DFT results

ordered ZnS0.8Se0.2 [R3m], substitutional chlorine on the sulfur site (site 2 of 4), 6.25% Cl doping by PBEsol -> a-axis length 3.857 Å, unit cell dimension c 46.95 Å, avg. dopant–NN distance (4 neighbors) 2.564 Å, relative change in volume per atom 1.525 %
orthorhombic nickel monosilicide(0 0 1) [Pnma], 11.2-Å-thick slab by PBE -> work function 4.46 eV; vs measured: NiSi (Pnma): work function 4.82 eV
vanadium dioxide(B) by PET-OMat-S (machine-learned potential) -> V/N 12.0 Å3/atom; vs measured: volume 11.42 Å³/atom (diffraction)
t-barium tetrafluorostannate, two-dimensional crystal, 2L by RPBE+D3 -> electron affinity (EA) 2.00 eV